With DFT-LDA, we obtain for FePt$_2$Co in Pmmm an electronic density of states near the Fermi level (within about 0.2 eV) of 0.997 states/eV per atom, an average Fermi velocity of 3.058 10⁵ m/s, a spin polarisation of the electronic states near the Fermi level of -59.78 % and a largest atomic spin magnetic moment of 3.035 Bohr magnetons.
Calculations on BaSrZr$_2$O$_6$ in P4/mmm with TPSS yield an atomic volume of 14.7 Å³ per atom.
Calculations on Ni$_2$InSn in Fm-3m (+2% biaxial strain in the (001) plane) with vdW-DF-cx yield an electronic density of states near the Fermi level (within about 0.2 eV) of 0.326 states/eV per atom, an average Fermi velocity of 7.883 10⁵ m/s, a strain energy of 4.890 meV atom⁻¹ and an average in-plane normal stress (+ tensile, − compressive) of 2.464 GPa.
Calculations on ZnIn2SiO6 in P-6m2 with r²SCAN yield an atomic volume of 11.6 Å³ per atom.
With optB88-vdW, we obtain for TaN in P63/mmc (remark: doubtful: it includes the strain energy of another functional's geometry) a formation enthalpy of -1.26 eV/atom. When TaN (phase not stated) is measured, the formation enthalpy is -58.2 kcal/mol (298 K).
Calculations on TiHfCN in Pm (+0.8% uniaxial strain along [001]) with r²SCAN yield a d$_{max}$ from Hf to its first coordination shell of 2.292 Å and an average Poisson strain of -0.151 %.
Calculations on LiAgSn$_2$ in P-3m1 (on the lattice of LiCuSn2) with GGA-PBEsol yield an electronic density of states near the Fermi level (within about 0.2 eV) of 0.397 states/eV per atom and an average Fermi velocity of 10.06 10⁵ m/s.
Calculations on Cu$_2$GaAlO$_4$ in P-3m1 (+3% biaxial strain in the (0001) plane) with GGA-PBE yield an atomic volume of 11.3 Å³ per atom.
With MACE-MPA-0+D3(BJ) (machine-learned potential), we obtain for Y2ZrO5 in C2/c (+2.25% biaxial strain in the (001) plane, other dimensions held) a strain energy of 15.49 meV atom⁻¹ and an average in-plane normal stress (+ tensile, − compressive) of 7.264 GPa.
With GGA-PBEsol, we obtain for bismuth scandate in Pnma a mass per unit volume of 7.749 g/cc, a mean NN distance of 2.140 Å, an a of 5.842 Å, a unit-cell parameter b of 8.001 Å, a c lattice constant of 5.537 Å and a shortest Bi nearest-neighbor distance of 2.246 Å.
With LAK, we obtain for PbSi2C2Sn in Imm2 (at 3 GPa) an electronic density of states near the Fermi level (within about 0.2 eV) of 0.139 states/eV per atom.
Calculations on TaNbO$_5$ in Cmcm (at 2 GPa) with GGA-PBE yield an atomic volume of 18.8 Å³ per atom.
Calculations on oldhamite (calcium sulfide) (-1.5% biaxial strain in the (001) plane) with PBE+D3 yield an atomic volume of 22.4 Å³ per atom. When unstrained CaS (Fm-3m) is measured, the volume is 23.03 Å³/atom (diffraction).
Calculations on MgHg2ZnS4 in P3m1 with GGA-PBEsol (remark: doubtful: the gap is so narrow that the bands may be inverted) yield a CBM effective mass of 0.07 m0.
Calculations on Pt$_3$In$_2$ in P6$_3$/mmc (-2.25% uniaxial strain along [0001]) with GGA-PBEsol yield an average Poisson strain of 0.424 %.
Calculations on Ta6NbC7 in R-3m (+2% biaxial strain in the (0001) plane) with SCAN yield a computed energy band gap of 0.00 eV.
Calculations on ordered InP$_{0.6}$As$_{0.4}$ in Cm (-1% uniaxial strain along [001]) with GGA-PBE yield a strain energy of 0.774 meV atom⁻¹ and a uniaxial stress σ (positive in tension) of -0.902 GPa.
With GGA-PBEsol, we obtain for rock-salt cesium bromide (at 2 GPa) a static k value of 4.9. Measurements on CsBr (CsCl type, Pm-3m) at ambient pressure find a static permittivity of 6.51.
With DFT-LDA, we obtain for BaSnTi2O7 in Imma an atomic volume of 12.0 Å³ per atom.
With PET-OMat-S (machine-learned potential), we obtain for LuCuNBr in P3m1 (on the lattice of LuCuNI) (remark: without LO-TO splitting) a highest Γ-point phonon frequency of 575 cm-1.
With GGA-PBEsol, we obtain for InGaPSb in P3m1 (-1.2% biaxial strain in the (0001) plane) an a of 4.174 Å, a c lattice constant of 6.998 Å, a mass per unit volume of 5.303 g/cc, a mean NN distance of 2.469 Å, a d$_{min}$(Sb–first shell) of 2.599 Å and a d$_{max}$ from Sb to its first coordination shell of 2.816 Å.
Calculations on TiHf$_2$Si$_6$ in C222 with PET-OMAD-S (machine-learned potential) yield a wavenumber of the lowest-lying optical phonon at the Brillouin zone centre (negative if imaginary) of 89.44 cm-1.
Calculations on anti-Ruddlesden-Popper Ca4Sb2O in I4/mmm with PET-OMat-S (machine-learned potential) yield a wavenumber of the lowest-lying optical phonon at the Brillouin zone centre (negative if imaginary) of 59.31 cm-1.
Calculations on Ti$_5$TaO$_{10}$ in Amm2 with GGA-PBE yield an electronic density of states near the Fermi level (within about 0.4 eV) of 0.464 states/eV per atom.
With r²SCAN, we obtain for Sn$_2$Sc$_2$Se$_5$ in Cm a CBM effective mass of 0.86 m0.
With GGA-PBE, we obtain for ordered Hf$_{0.4}$Zr$_{0.6}$N in R-3m an electronic density of states near the Fermi level (within about 0.2 eV) of 0.326 states/eV per atom, a G$_H$ of 152.9 GPa, a modulus of elasticity (Hill average) of 382.1 GPa, a stiffness matrix element C11 of 449.1 GPa, a stiffness matrix element C12 of 140.6 GPa and a stiffness matrix element C13 of 173.2 GPa.
With PET-MAD-S 1.6+D3(BJ) (machine-learned potential), we obtain for HgMgSeTe in R3m a wavenumber of the lowest-lying optical phonon at the Brillouin zone centre (negative if imaginary) of 36.44 cm-1.
Calculations on Cd$_3$MgZn$_2$O$_6$ in P31m (+1% uniaxial strain along [11-20], other dimensions held) with r²SCAN yield a mean NN distance of 2.023 Å, a d$_{min}$(O–first shell) of 1.944 Å and a d$_{max}$ from O to its first coordination shell of 2.207 Å.
Calculations on In$_2$Ga$_2$SiO$_8$ in C2/m with GGA-PBEsol yield a computed energy band gap of 1.75 eV.
With GGA-PBEsol, we obtain for CoVAsO6 in Cc a mass per unit volume of 4.047 g/cc, a mean NN distance of 1.722 Å, an a of 10.00 Å, a unit-cell parameter b of 8.908 Å, a c lattice constant of 5.503 Å and a β (conventional cell) of 109.9 degrees.
With PET-MAD-S 1.6 (machine-learned potential), we obtain for cubic perovskite strontium titanate (-1.5% biaxial strain in the (111) plane) a strain energy of 6.306 meV atom⁻¹ and an average in-plane normal stress (+ tensile, − compressive) of -5.758 GPa.
Calculations on ordered Hf$_{0.25}$Ti$_{0.75}$O$_2$ in Immm with r²SCAN yield an orientationally averaged effective hole mass (harmonic average) of 2.524 m0.